First-principles data

[PBE] Rb₂CrF₆ in Fm3̄m, No. 225, (001)-plane biaxial strain: +3%: atomic volume = 18.4 Å^3/atom; vs expt.: unstrained Rb2CrF6 (Fm-3m): volume = 17.20 Å³/atom (diffraction)
[PBE] bcc Nb: atomic volume = 18.1 Å^3/atom; vs expt.: volume = 17.98 Å³/atom (diffraction)
[LDA] NiSnI₆ in R3, No. 146: net magnetic moment μ = 0.25 Bohr magnetons per atom
[PBE] GaInPSb in Pmm2, No. 25, (001)-plane biaxial strain: +1%: energy difference ΔE with respect to the unstrained lattice = 1.317 meV/atom, mean biaxial stress (tension positive) = 0.772 GPa